Relaxed structures from a DFT study of interstitial Cl in ZrSiO4 (I41/amd)

They can include metastable forms and reference structures, such as a clean host or a free molecule. Learned potentials proposed many of the starting structures, and made any amorphous part.

A periodic cell (ClO64Si16Zr16, charge -1), relaxed in r2SCAN with forces of up to 0.22 eV/Å left:
97
Lattice="6.6226 -6.6226 5.988 6.6226 6.6226 5.988 -6.6226 -6.6226 5.988" pbc="T T T"
Cl 1.606 -0.04 1.529
O -1.203 -1.658 2.665
O 1.213 -2.157 2.763
Zr 3.345 1.675 3.729
Si 0.006 -1.769 3.752
O 3.231 -0.433 4.128
O 3.366 -2.862 4.153
O 0.063 -0.479 4.755
O -0.123 -2.91 4.895
Zr 0 -4.986 5.242
Si 3.298 -1.645 5.219
O -4.458 -4.863 5.637
O -2.06 -4.898 5.596
O 4.453 -4.859 5.559
O 2.06 -4.961 5.661
O 4.508 1.609 5.66
O 2.083 1.655 5.659
O 2.08 -1.693 6.295
O 4.522 -1.607 6.289
Si 3.304 -4.966 6.707
Si -3.212 -4.921 6.736
Zr -0.012 -1.667 6.739
Zr 6.622 -1.654 6.72
Si 3.293 1.639 6.737
Zr 6.593 4.91 6.738
O 5.978 -6.018 7.098
O 6.529 2.82 7.121
O 0.018 -6.189 7.179
O -0.025 -3.749 7.189
O 6.665 -3.71 7.154
O 6.641 0.414 7.153
O 3.271 -6.191 7.777
O -2.734 -6.032 7.85
O 3.329 -3.752 7.777
O -3.35 -3.701 7.806
O 3.281 0.419 7.813
O 3.303 2.864 7.803
Zr -3.316 -8.325 8.218
Zr 3.312 -8.282 8.223
Si 6.516 -4.934 8.223
Zr 3.309 -1.67 8.219
Si 6.604 1.632 8.225
Si -0.004 -4.967 8.252
O -1.213 -8.301 8.646
O 5.403 -1.643 8.641
O 1.223 -8.287 8.657
O 1.218 -1.687 8.665
O -1.224 -1.608 8.671
O 7.838 -1.642 8.673
O 1.236 -4.967 9.301
O 7.758 -4.836 9.337
O 5.385 1.616 9.286
O 7.823 1.637 9.297
O -1.164 -4.879 9.39
O 5.365 -4.907 9.369
Si -0.002 -8.283 9.72
Zr 3.303 -4.984 9.717
Si 6.608 -1.658 9.732
Si -0.001 -1.646 9.74
Zr 3.296 1.651 9.745
Zr 9.917 1.671 9.716
O 3.328 -9.48 10.128
O 3.319 -7.062 10.142
O 3.408 -2.908 10.071
O 9.93 -2.869 10.153
O 3.244 -0.477 10.199
O 9.926 -0.428 10.17
O -0.015 -9.498 10.794
O -0.007 -7.056 10.781
O -0.066 -2.87 10.8
O 6.586 -2.858 10.825
O 0.058 -0.44 10.836
O 6.596 -0.439 10.805
Zr -0.057 -11.576 11.234
Si 3.31 -8.277 11.219
Zr 0.001 -4.96 11.227
Zr 6.62 -4.972 11.206
Si 3.293 -1.761 11.208
Si 9.913 -1.657 11.229
O 2.095 -4.979 11.651
O 4.532 -5.005 11.661
O 2.085 -2.123 12.205
O 2.08 -8.265 12.277
O 4.518 -8.258 12.306
O 4.501 -1.656 12.294
O 8.689 -1.663 12.293
O 11.124 -1.687 12.302
Si 3.314 -4.985 12.723
Zr 6.599 -1.66 12.725
O 6.641 -6.203 13.134
O 6.616 -3.759 13.151
O 3.275 -6.203 13.795
O 3.388 -3.795 13.823
Zr 3.299 -8.264 14.227
Si 6.628 -4.986 14.213
O 5.411 -5.018 15.288
O 7.838 -4.973 15.293

A periodic cell (ClO168Si42Zr42, charge -1), relaxed in r2SCAN with forces of up to 0.11 eV/Å left:
253
Lattice="-13.2452 0 5.988 -6.6226 -13.2452 0 3.3113 3.3113 14.9701" pbc="T T T"
O -4.533 -8.248 0.316
Si -3.313 -4.958 0.746
O -7.244 -12.619 1.115
O -6.58 -10.312 1.165
O -9.968 -12.802 1.802
O -3.311 -6.174 1.823
O -3.307 -3.74 1.82
Si -6.732 -11.529 2.24
Si -6.619 -4.958 2.243
Zr -3.298 -1.643 2.238
O -7.841 -8.277 2.669
O -5.402 -8.247 2.68
O -5.393 -1.654 2.674
O -1.194 -1.665 2.668
O -12.032 -11.584 3.314
O -5.489 -11.448 3.348
O -7.84 -4.979 3.309
O -5.4 -4.954 3.316
O -7.888 -11.492 3.383
Si -6.624 -8.267 3.748
Zr -9.93 -4.989 3.724
Zr -3.309 -4.958 3.745
Si -6.618 -1.65 3.741
Zr -9.947 -11.589 3.751
O -9.816 -2.916 4.082
O -9.947 -9.504 4.168
O -9.934 -7.073 4.162
O -3.313 -7.048 4.175
O -3.299 -2.872 4.17
O -3.308 -0.435 4.161
O -13.23 -9.498 4.808
O -6.634 -9.466 4.844
O -13.244 -7.062 4.81
O -6.626 -7.043 4.815
O -6.631 -2.872 4.81
O 0.066 -0.48 4.757
O -6.623 -0.434 4.819
Zr -13.228 -11.587 5.229
Zr -6.614 -11.588 5.215
Si -9.938 -8.287 5.241
Zr -13.251 -4.978 5.236
Zr -6.627 -4.963 5.24
Si -9.941 -1.768 5.223
Si -3.313 -1.65 5.24
O -17.694 -11.5 5.65
O -15.286 -11.486 5.598
O -11.144 -11.589 5.668
O -8.707 -11.609 5.681
O -11.152 -4.998 5.659
O -8.715 -4.985 5.656
O -4.535 -4.961 5.667
O -2.098 -4.986 5.673
O -11.153 -2.139 6.212
O -15.338 -8.278 6.309
O -11.158 -8.292 6.313
O -8.72 -8.283 6.312
O -4.53 -8.272 6.316
O -8.731 -1.674 6.31
O -4.538 -1.66 6.306
O -2.102 -1.627 6.323
Si -9.925 -11.598 6.742
Si -16.442 -11.534 6.738
Zr -13.248 -8.289 6.737
Zr -6.626 -8.282 6.733
Si -9.932 -4.994 6.733
Si -3.317 -4.971 6.741
Zr -13.261 -1.726 6.744
Zr -6.635 -1.648 6.742
O -13.324 -3.813 7.12
O 0.014 0.424 7.147
O -13.244 -10.373 7.165
O -6.61 -10.377 7.159
O -13.243 -6.22 7.168
O -6.622 -6.189 7.161
O -6.628 -3.75 7.159
O -6.589 0.44 7.175
Cl -11.632 -0.063 7.546
O -9.924 -10.376 7.812
O -16.587 -10.318 7.815
O -9.943 -6.219 7.801
O -3.319 -6.189 7.816
O -9.86 -3.811 7.844
O -3.307 -3.749 7.81
O -3.312 0.431 7.815
O -9.348 0.599 7.846
Si -13.23 -11.584 8.248
Zr -16.563 -8.259 8.24
Zr -9.937 -8.288 8.235
Zr -3.312 -8.282 8.239
Si -13.251 -4.994 8.235
Si -6.623 -4.97 8.232
Zr -9.93 -1.72 8.224
Zr -3.312 -1.656 8.232
Si 0.01 1.643 8.222
O -14.467 -8.285 8.668
O -12.026 -8.296 8.666
O -7.844 -8.283 8.655
O -5.401 -8.285 8.658
O -7.828 -1.677 8.65
O -5.395 -1.66 8.659
O -1.218 -1.656 8.659
O -12.02 -2.196 8.773
O -11.991 -11.596 9.303
O -14.468 -4.979 9.312
O -12.032 -5.007 9.309
O -7.833 -4.993 9.315
O -5.399 -4.961 9.301
O -1.208 1.642 9.298
O 1.226 1.647 9.303
O -14.389 -11.476 9.389
Zr -16.51 -11.566 9.71
Si -13.246 -8.286 9.737
Si -6.624 -8.284 9.725
Zr -9.934 -4.975 9.728
Zr -3.313 -4.971 9.733
Si -13.23 -1.775 9.746
Si -6.618 -1.658 9.727
Si 0.004 -1.659 9.728
Zr -3.3 1.651 9.73
O -9.989 -0.441 10.111
O -16.546 -9.486 10.162
O -9.934 -9.504 10.16
O -9.94 -7.065 10.156
O -3.314 -7.063 10.163
O -9.847 -2.89 10.172
O -3.309 -2.878 10.156
O -3.304 -0.439 10.155
O -13.221 -9.488 10.83
O -6.628 -9.504 10.795
O -13.255 -7.066 10.809
O -6.618 -7.064 10.797
O -6.621 -2.873 10.804
O -6.622 -0.432 10.793
O 0.01 -0.437 10.799
O -13.376 -2.915 10.893
Zr -13.227 -11.58 11.233
Si -16.556 -8.269 11.233
Si -9.944 -8.282 11.227
Si -3.304 -8.284 11.238
Zr -13.253 -4.987 11.246
Zr -6.631 -4.966 11.221
Si -3.309 -1.657 11.226
Si -9.935 -1.646 11.209
Zr 0.011 1.657 11.226
O -17.769 -11.592 11.637
O -15.336 -11.599 11.65
O -4.536 -4.962 11.648
O -2.096 -4.962 11.65
O -11.159 -4.957 11.653
O -8.72 -4.978 11.65
O -4.518 1.654 11.654
O -2.079 1.657 11.653
O 2.099 1.701 11.658
O -15.337 -8.273 12.308
O -11.161 -8.276 12.304
O -8.726 -8.277 12.297
O -4.531 -8.293 12.302
O -11.154 -1.684 12.284
O -2.09 -1.654 12.298
O -8.719 -1.606 12.289
O -4.531 -1.649 12.295
Zr -13.248 -8.284 12.734
Zr -6.642 -8.264 12.716
Si -9.938 -4.965 12.722
Si -3.316 -4.96 12.719
Zr -13.251 -1.666 12.722
Zr -6.627 -1.652 12.713
Zr 0.002 -1.656 12.721
Si -9.938 1.654 12.717
Si -3.3 1.658 12.725
O -6.654 -6.162 13.12
O -6.628 -3.736 13.147
O -0.001 0.439 13.141
O -13.247 -10.375 13.159
O -6.62 -10.364 13.154
O -13.245 -6.196 13.16
O -13.241 -3.755 13.181
O -6.618 0.432 13.153
O -16.554 -10.372 13.794
O -9.934 -10.368 13.794
O -9.946 -6.183 13.796
O -3.321 -6.175 13.791
O -9.927 -3.744 13.793
O -3.313 -3.736 13.787
O -9.943 0.438 13.795
O -3.307 0.438 13.795
Zr -9.942 -8.275 14.221
Zr -3.364 -8.257 14.243
Si -13.245 -4.979 14.236
Si -6.628 -4.961 14.213
Zr -9.937 -1.652 14.21
Zr -3.312 -1.648 14.219
Si -6.623 1.648 14.227
Si -0.005 1.655 14.217
O -7.878 -8.279 14.648
O -5.487 -8.146 14.551
O -12.022 -1.658 14.643
O -7.847 -1.669 14.633
O -5.404 -1.664 14.636
O -1.226 -1.641 14.648
O -14.469 -8.289 14.655
O -12.033 -8.29 14.658
O -14.467 -4.983 15.303
O -12.024 -4.981 15.305
O -7.843 -4.971 15.289
O -5.404 -4.965 15.283
O -7.845 1.648 15.295
O 1.204 1.631 15.297
O -5.402 1.653 15.295
O -1.227 1.655 15.288
Si -13.252 -8.291 15.733
Si -6.637 -8.267 15.7
Zr -9.933 -4.966 15.717
Zr -3.305 -4.948 15.711
Si -6.627 -1.667 15.703
Zr -9.932 1.656 15.722
Zr -3.307 1.664 15.72
O -16.545 -9.5 16.145
O -9.932 -9.496 16.136
O -9.939 -7.055 16.142
O -9.928 -2.873 16.135
O -3.307 -2.861 16.137
O -9.941 -0.434 16.14
O -3.316 -0.425 16.144
O -13.255 -9.512 16.805
O -13.255 -7.068 16.799
O -6.621 -7.058 16.785
O -13.247 -2.878 16.787
O -6.623 -2.885 16.78
O -6.631 -0.445 16.761
Si -9.94 -8.278 17.209
Zr -13.245 -4.974 17.222
Zr -6.619 -4.978 17.212
Si -9.934 -1.656 17.21
Zr -6.616 1.643 17.219
O -11.148 -4.963 17.638
O -8.711 -4.965 17.634
O -4.519 1.683 17.63
O -8.711 1.63 17.653
O -15.34 -8.286 18.305
O -11.159 -8.295 18.271
O -11.155 -1.671 18.277
O -8.713 -1.65 18.281
Zr -13.253 -8.284 18.74
Si -9.929 -4.968 18.708
Si -9.93 1.665 18.728
O -13.242 -6.164 19.115
O -13.248 -3.738 19.133
O -6.675 2.831 19.188
O -10.01 0.419 19.763
O -9.881 2.867 19.83
Si -13.246 -4.959 20.205
O -12.038 -1.676 20.62

A periodic cell (ClO64Si16Zr16, charge -1), relaxed in r2SCAN with forces of up to 0.16 eV/Å left:
97
Lattice="6.6226 -6.6226 5.988 6.6226 6.6226 5.988 -6.6226 -6.6226 5.988" pbc="T T T"
O 1.228 -1.447 2.633
O -1.192 -1.768 2.693
O 0.664 -3.541 3.569
Si 0.06 -1.928 3.767
Zr 3.321 1.608 3.788
O 3.307 -2.905 4.184
O 3.297 -0.471 4.232
O 0.134 -0.555 4.804
O -0.591 -2.685 5.17
Zr -0.032 -4.597 5.275
Si 3.268 -1.71 5.277
O -4.527 -5.034 5.726
O -2.082 -5.016 5.717
O 4.483 -5.022 5.708
O 2.031 -4.946 5.689
O 2.076 1.593 5.726
O 4.504 1.631 5.711
O 2.033 -1.778 6.338
O 4.478 -1.708 6.355
Si -3.302 -5.005 6.789
Si 3.259 -5.024 6.766
Zr 6.582 -1.646 6.751
Si 3.302 1.591 6.794
Zr 6.639 4.922 6.782
Zr -0.086 -1.648 6.86
O 6.697 2.815 7.145
O 6.574 -6.234 7.155
O 6.585 -3.817 7.197
O 6.52 0.427 7.205
O 0.003 -6.296 7.304
O 0.011 -3.784 7.286
O 3.256 -6.26 7.825
O -3.288 -3.775 7.845
O 3.285 0.354 7.844
O -3.265 -6.224 7.858
O 3.267 -3.822 7.86
O 3.309 2.797 7.887
Zr -3.361 -8.311 8.274
Zr 3.358 -8.35 8.298
Si 0.003 -5.055 8.318
Si 6.613 -5.052 8.253
Zr 3.26 -1.734 8.264
Si 6.773 1.715 8.381
O 7.827 -1.928 8.621
O -1.226 -8.365 8.74
O 5.353 -1.878 8.652
O 1.212 -1.691 8.738
O 1.228 -8.379 8.768
O -1.235 -1.718 8.751
O 8.043 0.984 9.099
O 5.396 -5.081 9.327
O 7.847 -5.025 9.309
O 5.415 1.569 9.348
O -1.224 -5.005 9.383
O 1.223 -5.03 9.394
Si 6.599 -2.101 9.611
Zr 9.877 1.598 9.749
Si -0.012 -8.343 9.812
Zr 3.299 -5.037 9.776
Si -0.006 -1.716 9.808
Zr 3.351 1.586 9.789
O 3.351 -7.125 10.184
O 3.315 -2.949 10.206
O 9.898 -2.941 10.216
O 3.365 -0.513 10.194
O 9.93 -0.513 10.24
O 3.318 -9.554 10.251
O -0.036 -7.107 10.849
Cl 6.657 -0.456 10.806
O -0.027 -9.548 10.882
O 6.605 -3.081 10.851
O 0.012 -2.935 10.859
O -0.011 -0.489 10.859
Zr 6.637 -5.176 11.242
Zr -0.026 -11.643 11.292
Si 3.292 -8.309 11.298
Zr -0.007 -5.021 11.339
Si 3.346 -1.727 11.272
Si 9.92 -1.736 11.303
O 2.127 -5.098 11.719
O 4.561 -5.014 11.676
O 2.033 -8.274 12.318
O 2.113 -1.697 12.318
O 8.708 -1.775 12.393
O 4.553 -1.747 12.361
O 11.15 -1.739 12.358
O 4.418 -8.189 12.464
Si 3.361 -5.037 12.773
Zr 6.623 -1.793 12.925
O 6.617 -6.237 13.218
O 6.627 -3.828 13.24
O 3.521 -6.235 13.847
O 3.288 -3.799 13.826
Zr 3.288 -8.293 14.291
Si 6.626 -5.033 14.312
O 5.408 -5.02 15.375
O 7.855 -5.044 15.366

A periodic cell (ClO168Si42Zr42, charge -1), relaxed in r2SCAN with forces of up to 0.14 eV/Å left:
253
Lattice="-13.2452 0 5.988 -6.6226 -13.2452 0 3.3113 3.3113 14.9701" pbc="T T T"
O -4.535 -8.267 0.328
Si -3.303 -4.978 0.743
O -6.632 -12.811 1.185
O -6.644 -10.369 1.192
O -9.96 -12.836 1.82
O -3.306 -6.193 1.821
O -3.318 -3.761 1.815
Zr -3.34 -1.675 2.233
Si -6.632 -11.594 2.259
Si -6.632 -4.986 2.255
O -7.853 -8.3 2.684
O -5.41 -8.282 2.677
O -5.431 -1.675 2.671
O -1.238 -1.662 2.665
O -12.052 -11.602 3.328
O -7.857 -11.601 3.324
O -7.858 -5.002 3.334
O -5.413 -4.986 3.331
Zr -9.951 -11.635 3.746
Zr -3.313 -4.975 3.737
Si -6.661 -1.652 3.726
Si -6.627 -8.287 3.75
Zr -9.931 -5.05 3.897
O -9.936 -9.549 4.182
O -9.931 -7.12 4.192
O -3.316 -7.058 4.17
O -3.324 -2.891 4.16
O -3.33 -0.458 4.165
O -9.925 -2.963 4.288
O -13.266 -9.513 4.809
O -6.626 -9.506 4.822
O -13.248 -7.074 4.825
O -6.629 -7.069 4.826
O -6.681 -2.883 4.792
O -6.637 -0.448 4.821
O -0.012 -0.437 4.809
Zr -13.265 -11.605 5.241
Zr -6.623 -11.595 5.246
Zr -13.251 -4.974 5.245
Zr -6.611 -4.975 5.245
Si -9.932 -1.68 5.247
Si -3.325 -1.677 5.236
Si -9.931 -8.337 5.261
O -2.103 -4.959 5.646
O -17.792 -11.553 5.708
O -15.342 -11.559 5.693
O -11.163 -11.611 5.665
O -8.721 -11.616 5.664
O -11.152 -5.035 5.721
O -8.707 -5.036 5.719
O -4.536 -4.974 5.668
O -15.341 -8.271 6.319
O -11.155 -8.314 6.321
O -8.712 -8.314 6.326
O -4.528 -8.283 6.319
O -4.545 -1.681 6.303
O -2.102 -1.666 6.304
O -11.153 -1.638 6.33
O -8.721 -1.642 6.339
Si -9.94 -11.611 6.734
Zr -13.252 -8.289 6.74
Si -3.309 -4.975 6.733
Zr -13.245 -1.652 6.735
Zr -6.638 -1.656 6.731
Si -16.56 -11.579 6.762
Zr -6.608 -8.288 6.751
Si -9.93 -4.992 6.788
O -13.241 -10.375 7.164
O -6.612 -10.38 7.163
O -13.252 -6.192 7.164
O -6.609 -6.193 7.171
O -13.236 -3.752 7.157
O -6.622 -3.753 7.154
O -6.627 0.433 7.163
O 0.014 0.429 7.159
O -16.559 -10.361 7.833
O -9.932 -10.39 7.803
O -9.929 -6.207 7.85
O -3.303 -6.193 7.806
O -9.932 -3.753 7.822
O -3.305 -3.756 7.804
O -9.938 0.444 7.824
O -3.317 0.415 7.802
Si -13.243 -11.593 8.242
Zr -16.561 -8.28 8.243
Zr -9.931 -8.301 8.244
Zr -3.268 -8.285 8.249
Si -13.243 -4.969 8.233
Si -6.617 -4.968 8.235
Zr -3.31 -1.668 8.228
Zr -9.942 -1.646 8.234
Si 0.025 1.646 8.237
O -5.402 -1.659 8.647
O -1.215 -1.668 8.648
O -14.468 -8.276 8.651
O -12.027 -8.273 8.651
O -7.833 -8.288 8.656
O -5.388 -8.289 8.664
O -12.038 -1.656 8.657
O -7.846 -1.662 8.658
O -18.656 -11.588 9.317
O -14.467 -11.593 9.305
O -12.016 -11.597 9.302
O -14.467 -4.961 9.298
O -12.023 -4.966 9.304
O -7.838 -4.958 9.304
O -5.397 -4.961 9.306
O -1.203 1.639 9.295
O 1.247 1.646 9.306
Zr -16.55 -11.583 9.745
Si -13.247 -8.275 9.724
Si -6.613 -8.284 9.729
Zr -9.931 -4.975 9.747
Zr -3.303 -4.976 9.73
Si -13.262 -1.655 9.722
Si -6.62 -1.657 9.717
Si 0.003 -1.674 9.725
Zr -3.301 1.64 9.724
O -9.936 -9.507 10.136
O -3.317 -2.887 10.147
O -3.275 -0.45 10.137
O -9.951 -0.434 10.148
O -16.565 -9.493 10.16
O -9.921 -7.069 10.158
O -3.317 -7.058 10.153
O -9.947 -2.875 10.151
O -13.247 -9.494 10.781
O -6.626 -9.507 10.796
O -6.633 -7.06 10.795
O -13.247 -7.047 10.784
O -13.253 -2.872 10.796
O -6.613 -2.866 10.797
O -6.621 -0.431 10.779
O 0.006 -0.449 10.792
Si -16.558 -8.277 11.234
Si -9.93 -8.295 11.217
Zr -13.252 -4.961 11.221
Zr -6.615 -4.966 11.23
Si -9.945 -1.653 11.217
Si -3.294 -1.663 11.214
Zr 0.025 1.647 11.218
Si -3.329 -8.25 11.259
Zr -6.615 1.665 11.267
O -15.351 -11.571 11.639
O -8.714 -4.959 11.641
O -4.519 -4.969 11.649
O -4.494 1.6 11.637
O -2.064 1.696 11.618
O -17.778 -11.594 11.667
O -11.152 -4.975 11.652
O -2.082 -4.991 11.655
O -15.336 -8.274 12.296
O -11.156 -8.288 12.268
O -8.722 -8.305 12.293
O -4.585 -8.296 12.291
O -11.161 -1.656 12.294
O -2.068 -1.702 12.274
O -8.721 -1.643 12.275
O -4.514 -1.62 12.278
Zr -6.648 -8.301 12.722
Zr -13.237 -8.246 12.722
Si -9.928 -4.967 12.721
Si -3.304 -4.965 12.728
Zr -13.253 -1.654 12.715
Zr 0.014 -1.664 12.703
Zr -6.62 -1.585 12.668
Si -3.27 1.634 12.705
Si -9.925 1.653 12.733
O -13.168 -10.36 13.062
O -6.62 -10.388 13.146
O -6.626 -6.21 13.139
O -13.296 -6.138 13.093
O -6.618 -3.77 13.122
O -13.247 -3.727 13.145
O 0.008 0.421 13.139
O -6.681 0.489 13.128
O -3.121 0.392 13.73
O -16.549 -10.374 13.809
O -9.972 -10.395 13.785
O -9.89 -6.183 13.789
O -3.366 -6.152 13.838
O -9.943 -3.744 13.784
O -3.282 -3.734 13.784
O -9.923 0.424 13.795
Zr -9.988 -8.276 14.209
Zr -3.352 -8.256 14.242
Si -13.245 -4.96 14.205
Si -6.626 -4.989 14.201
Zr -9.951 -1.662 14.207
Zr -3.271 -1.65 14.203
Si -0.002 1.636 14.218
Si -6.472 1.788 14.294
O -14.441 -8.289 14.617
O -7.866 -8.292 14.637
O -12.019 -7.96 14.557
O -7.85 -1.832 14.562
O -5.374 -1.833 14.573
O -12.02 -1.655 14.643
O -1.202 -1.685 14.637
O -5.429 -8.298 14.655
O -5.224 1.079 15.086
O -14.458 -4.975 15.286
O -7.842 -4.981 15.285
O -5.416 -4.98 15.293
O -12.011 -4.947 15.258
O -1.218 1.641 15.295
O 1.222 1.637 15.286
O -7.826 1.655 15.258
O -12.588 -10.048 15.474
Si -6.613 -2.007 15.549
Si -13.188 -8.432 15.695
Si -6.658 -8.313 15.711
Zr -9.936 -4.981 15.709
Zr -3.32 -4.963 15.719
Zr -3.353 1.635 15.68
Zr -9.872 1.657 15.721
O -9.921 -9.487 16.118
O -9.912 -2.888 16.144
O -9.871 -0.455 16.147
O -3.282 -0.466 16.147
O -16.532 -9.486 16.184
O -9.929 -7.05 16.162
O -3.322 -2.894 16.154
O -13.112 -7.067 16.743
O -6.646 -7.099 16.793
O -6.618 -2.985 16.802
O -13.227 -2.897 16.776
Cl -6.719 -0.371 16.759
O -13.84 -9.209 17.093
Zr -6.615 2.128 17.15
Si -9.956 -8.288 17.214
Zr -6.628 -5.053 17.232
Zr -13.229 -5.027 17.176
Si -9.902 -1.675 17.224
O -11.146 -4.957 17.632
O -11.125 1.637 17.639
O -8.68 1.679 17.643
O -4.57 1.736 17.612
O -8.708 -4.985 17.653
O -11.193 -8.337 18.274
O -11.133 -1.654 18.282
O -8.701 -1.718 18.329
O -15.457 -8.067 18.42
Si -9.937 -4.976 18.713
Si -9.904 1.662 18.711
Zr -13.318 -8.17 18.776
O -13.246 -6.134 19.139
O -13.227 -3.723 19.138
O -6.606 2.896 19.186
O -9.899 0.435 19.782
O -9.922 2.884 19.785
Si -13.247 -4.922 20.218
O -12.012 -1.655 20.637
